Simulation summary

formula & space group & functional & V/N [Å3/atom] & lab value \\
\hline
NbZrLaN$_3$ & P2$_1$/m, #11 & r²SCAN & 13.4 & - \\
FeMg$_2$Sc$_2$ & I4/mmm, #139 & r²SCAN & 20.6 & - \\
InNa$_3$As$_2$ & P2$_1$/c, #14 & r²SCAN & 23.8 & volume = 23.91 Å³/atom (diffraction) \\
PtNb$_2$Ti$_5$ & I4/mmm, #139 & r²SCAN & 16.6 & - \\
Cu$_4$Hf$_2$ScGe$_4$ & Immm, #71 & r²SCAN & 15.5 & - \\
Y2InC & P63/mmc & r²SCAN & 23.0 & - \\
Zn$_2$Cu$_{10}$Y & Fmmm, #69 & r²SCAN & 13.2 & - \\
NbBa$_2$S$_4$ & I4/mmm, #139 & r2SCAN+rVV10 & 25.9 & - \\